monoclinic Ca2Mg3Au2Ga in #8; PBEsol; D(E) averaged from about 0.4 eV below to about 0.4 eV above EF: 0.483 states/eV per atom
CaPdCuZn in R3m, (11-20) surface, 4.3 Å film; PET-OMat-S (machine-learned potential); E_surf: 0.91 J m⁻²
TiMnO4 in P21/c, neutral O vacancy (next to 2 Mn and 1 Ti), 36-atom cell, from the pure elements; r2SCAN+rVV10; formation energy E_f: 3.09 eV
tetragonal BaSb2 in #141; MACE-MPA-0 (machine-learned potential); average volume per atom: 33.6 Å³ per atom; vs experimental value: BaSb2 (P21/m): volume = 35.13 Å³/atom (diffraction)
tetragonal Ta2Se in #129, sheet, 2-layer-thick film; rVV10; energy of cleavage: 0.63 J m⁻²
YRhNiB2C in I-4m2; PBEsol; c33: 345.2 GPa; c44: 57.04 GPa; isotropic Poisson ratio (VRH): 0.326; longitudinal wave speed cL in a polycrystal: 6.836 km/s; polycrystalline transverse sound velocity: 3.471 km/s; elastic Debye temperature θD: 516.6 K
trigonal CsRbTeSe in #156; PBEsol; computed width of the largest electronic gap close to EF: 0.501 eV; computed electronic gap between occupied and empty levels: 0.501 eV
orthorhombic B4N3P in #38; r2SCAN; unit-cell parameter a: 2.728 angstrom; lattice constant b: 5.525 angstrom; c-axis lattice parameter: 7.795 angstrom
tetragonal Sc3CuAl2 in #123; PET-OMat-S (machine-learned potential); c44: 75.49 GPa; isotropic Poisson ratio (VRH): 0.263; longitudinal wave speed cL in a polycrystal: 6.099 km/s; polycrystalline transverse sound velocity: 3.459 km/s; elastic Debye temperature θD: 431.3 K
Zr3Co2Ga4 in P-6, neutral Ga-on-Co antisite (next to 3 Ga and 6 Zr), 27-atom cell, from the pure elements; MACE-MPA-0 (machine-learned potential); formation energy E_f: 0.11 eV
Rb2MgCl2Br2 in I4/mmm, (100) surface, 12.5 Å film; HSEsol; electron affinity (EA): 1.71 eV
tetragonal Sc2Pd2Sn in #127, Sb(Sn), 1/6 substitution; optPBE-vdW (remark: doubtful: it includes the strain energy of another functional's geometry); substitutional energy: -0.11 eV